Computed values

HfSn3O8 (C222) by mBJ → theoretical band-gap energy 4.38 eV
MgTa2O6 (P42/mnm) by HSE → theoretical min. direct gap 4.405 eV; vs expt.: optical gap 4.28 eV (at an unstated temperature, from the absorption edge in transmission, on a single crystal)
Se (C2/m) by r²SCAN+D4 → theoretical band-gap energy 0.00 eV; vs expt.: Se (P3121): band gap 1.74 eV
GeSi3 (P-4m2), (100) biaxial strain, ε = -1.5% by MACE-MPA-0 (machine-learned potential) → strain energy E_s 5.209 meV/atom, average in-plane normal stress (+ tensile, − compressive) -2.675 GPa